Q: What does DFT (LDA) give for Mn3Si in Fm-3m (-0.5% uniaxial strain along [111])?
A: The theoretical E_gap is 0.00 eV.
When unstrained Mn3Si (Fm-3m) is measured, the band gap is 0 eV (a metal, no gap).

Q: What does DFT-HSE06 give for NKN in Amm2?
A: The theoretical E_gap is 3.56 eV.

Q: What does DFT (LDA) give for bismuth antimonate in Cmmm?
A: The V/N is 14.4 Å³ per atom.
Experiment gives BiSbO4 (C2/c) a volume of 12.86 Å³/atom (293 K, diffraction).

Task: estimate the DFT-PBEsol result for AgCo4Ni3 in P3m1 (-0.75% biaxial strain in the (0001) plane).
Answer: strain component in the direction normal to (0001) 0.463 %

Q: What does DFT-r2SCAN give for intermetallic RuAl3 in P63/mmc?
A: The elastic constant C33 is 309.2 GPa, the elastic constant C44 is 67.34 GPa, the Poisson's ratio (Hill) is 0.268, the isotropic aggregate VP is 7.287 km/s, the transverse sound velocity vt of the polycrystalline aggregate is 4.101 km/s and the elastic Debye temperature θD is 548.2 K.

Task: estimate the SevenNet-l3i5 (machine-learned potential) result for Mo2NbGe2 (molybdenum niobium germanide) in P4/mbm.
Answer: polycrystalline shear modulus in the Voigt-Reuss-Hill approximation 63.07 GPa, Young's modulus (Voigt–Reuss–Hill average) 169.2 GPa, elastic constant C11 254.5 GPa, elastic constant C12 125.9 GPa, elastic constant C13 149.2 GPa and elastic constant C33 246.7 GPa

Task: estimate the DFT-r2SCAN result for Pb3 Se2 Sn3 Te4 in C2/m (remark: doubtful: the gap is so narrow that the bands may be inverted).
Answer: directionally averaged hole effective mass (harmonic mean) 0.064 m₀

Task: estimate the DFT-PBEsol result for Hf1 La2 Li2 Pt4 Zr1 in C222.
Answer: lowest zone-center optical phonon frequency (negative if imaginary) 31.32 cm-1

Q: What does rMS-RPBEl give for C4H5N3O2 in P1?
A: The theoretical E_gap is 2.55 eV.

Q: What does HSE06+D3 give for Cl2 Ge1 La2 in R-3m (+2.4% biaxial strain in the (0001) plane, other dimensions held)?
A: The average distance from each atom to its closest neighbor is 3.002 angstrom, the minimum first-shell distance around La is 2.982 angstrom and the longest La–neighbour distance in the first coordination sphere is 3.081 angstrom.

Task: estimate the PET-OMat-S (machine-learned potential) result for Cd4STe3 in P-43m.
Answer: V/N 33.6 Å³ per atom

Task: estimate the DFT-r2SCAN result for intermetallic Co4Rh in I4/m.
Answer: V/N 11.7 Å³ per atom